Calculations on the neutral point defect O$_{i}$ in t-Te (supercell size: 27 atoms) with PBEsol yield a maximum host-atom displacement of 0.416 Å.
Experiment gives W0.75Mo0.25S2 (alloy, P63/mmc) an optical gap of 1.9 eV (1 layer, reflectance contrast at room temperature). With HSE06@PBE, we obtain for ordered W$_{0.75}$Mo$_{0.25}$S$_2$ (Imm2) a calculated maximum gap around the Fermi energy of 1.343 eV and a calculated E$_{gap}$ (HOMO-LUMO) of 1.343 eV.
Calculations on the ScPO$_4$(100) surface (I$\bar{4}$) (14.3 Å thin film) with r²SCAN yield a surface energy γ of 0.94 J/m².
Calculations on the (11-20) surface of NaBeAs (P63/mmc) (5.7 Å film) with PBEsol yield an E$_{vac}$ − E$_{CBM}$ of 3.26 eV.
With LDA, we obtain for a 2D sheet of tetradymite-type Sb$_2$SeTe$_2$ (1 ML) an ionisation energy of 5.14 eV.
Calculations on MnCoIn$_2$ (P4/mmm) with LDA yield an electronic DOS in a window of about ±0.4 eV centered on the Fermi energy of 1.015 states/eV per atom, a spin polarisation near the Fermi level of -57.50 % and a largest local magnetic moment (spin contribution) of 3.523 μB.
With PBEsol, we obtain for the ordered Sn$_{0.5}$Ge$_{0.5}$(0001) surface (R$\bar{3}$m) (14.3-Å-thick slab passivated with hydrogen) (remark: doubtful: so small a gap may close between the k-points) a calculated band gap E$_g$ of 0.03 eV.
Measurements on CsCl (Pm-3m) find an ionisation energy of 7.71 eV (photoelectric threshold). Calculations on the (110) surface of alpha-CsCl (Pm-3m) (17.3 Å film) with WC yield an ionisation energy of 5.41 eV.